Compound  Symmetry  Case  expt.  Theory  Remark  Result
tetragonal PbTiO3  P4mm  -  -  HSEsol  -  calculated smallest direct gap 3.92 eV
BaGd2ZnO5  Pnma  -  -  revPBE  of the electrons alone, at long wavelengths  refractive index (RI) 2.18; double refraction 0.0322
sellaite (MgF2)  -  -  static permittivity = 5.1  HSE06+D3  -  ε_s 5.2
TiCl4  P2_1/c  -  -  HSE  it relaxed far from the starting structure  formation energy per atom -1.74 eV per atom
Mn4Nb2O9  P-3c1  -  -  r2SCAN+rVV10  in its own antiferromagnetic order  magnetic moment per atom 0.00 Bohr magnetons per atom
monoclinic NaSbS2  C2/c  -  -  r2SCAN, corrected for spin-orbit coupling  -  formation energy per atom -0.80 eV per atom
BaFeF4  Cmc21  -  -  r2SCAN+D3  in its own antiferromagnetic order  magnetic moment per atom 0.00 Bohr magnetons per atom
Ti2AlC MAX phase  P6_3/mmc  -  longitudinal speed of sound = 8.53 km/s (by ultrasonic pulse echo, on a polycrystal), transverse speed of sound = 5400 m/s, or 5.4 km/s (211 MAX phase), Debye temperature = 741 K (211 MAX phase, from elastic constants)  MS2  -  sound velocity, longitudinal 8.81 km s⁻¹; transverse acoustic velocity 5.56 km s⁻¹; θ_D 760 K
L21 Fe2VSn  -  -  -  r2SCAN+D4  -  formation energy per atom 0.02 eV per atom
wolframite-type MgWO4  P2/c  -  -  r2SCAN0  -  isotropic modulus of rigidity 72.4 GPa; E_iso 188 GPa; ν_iso 0.301; single-crystal elastic constant C11 247 GPa; single-crystal elastic constant C12 106 GPa; single-crystal elastic constant C13 109 GPa
kamiokite (Fe2Mo3O8)  -  -  -  r2SCAN+D4  in its own antiferromagnetic order  magnetic moment per atom 0.00 Bohr magnetons per atom
Ba3Er2P4S16  Pbcn  geometry optimized with r2SCAN  -  CAM-B3LYP  4f levels left out  calculated smallest direct gap 6.36 eV
CoFe2O4  Imma  -  -  HSEsol  -  a-axis length 5.879 Å; cell length b 5.838 Å; c 8.320 Å
rock-salt LaS  -  -  formation enthalpy = -472.4 kJ/mol (cubic, 298 K)  r2SCANh  -  formation energy per atom -2.47 eV per atom
Ca2InNbO6  P21/c  -  -  LDA  -  a-axis length 5.428 Å; cell length b 5.661 Å; c 9.527 Å; lattice angle β 125.01 °
chalcopyrite AgFeSe2  I-42d  -  band gap = 0.23 eV (chalcopyrite)  rVV10  -  calculated energy gap 0.06 eV
green phase BaDy2CuO5  -  -  -  HSE  4f levels left out  calculated energy gap 3.77 eV
ThOTe  P4/nmm  -  -  vdW-DF2  it relaxed far from the starting structure  formation energy per atom -2.83 eV per atom
SrMn2As2  P-3m1  -  ordered moment = 3.6 μB (trigonal CaAl2Si2-type, for Mn, neutron diffraction)  r²SCAN  -  Mn spin moment 4.08 μB
hexagonal La2O3  P-3m1  -  a = 3.938, c = 6.136 Å (hexagonal)  BLYP  -  a-axis length 3.976 Å; c 6.332 Å
BaHgS2  Pmc2_1  -  volume = 27.86 Å³/atom (296 K, diffraction)  vdW-DF-cx  -  atomic volume 27.3 Å^3/atom
BaCuB2O5  C2  -  static permittivity = 7.3 (ceramic, microwave frequency)  BLYP  -  ε_s 10.0
Hg3AsS4Br  P6_3mc  geometry optimized with r2SCAN  band gap = 2.43 eV (optical absorption)  LC-ωPBE  -  calculated energy gap 7.20 eV
triclinic CuWO4  P-1  -  ordered moment = 0.67 μB (triclinic cuproscheelite, for Cu)  r2SCAN+rVV10  -  Cu spin moment 0.68 μB
delafossite CuAlO2  R-3m  -  -  B3LYP  -  formation energy per atom -2.38 eV per atom
Ba2YInSe5  Cmc2_1  -  a = 4.252, b = 18.74, c = 13.271 Å (153 K, diffraction, on the paper's own axes)  SCAN  -  a-axis length 4.280 Å; cell length b 18.962 Å; c 13.414 Å
RbCoF3  Pm-3m  -  -  PBE+U  -  atomic volume 14.8 Å^3/atom
face-centered cubic Sr  -  -  bulk modulus = 11.6 GPa (300 K)  rVV10  -  K_0 13 GPa
CuAl2-type Zr2Ni  -  -  volume = 18.47 Å³/atom (diffraction)  optB88-vdW  -  atomic volume 18.3 Å^3/atom
Tl2Hg3Te4  C2/c  -  -  HSEsol  -  a-axis length 12.714 Å; cell length b 7.351 Å; c 13.800 Å; lattice angle β 117.51 °
γ-CsPbI3  Pnma  -  -  r²SCAN  -  energy required to separate the solid into free neutral atoms 2.65 eV per atom
orthorhombic GdAlO3  -  -  shear modulus = 120 GPa (perovskite, isotropic aggregate)  PBE+D3  -  isotropic modulus of rigidity 114 GPa; E_iso 286 GPa; ν_iso 0.251; single-crystal elastic constant C11 286 GPa; single-crystal elastic constant C12 119 GPa; single-crystal elastic constant C13 118 GPa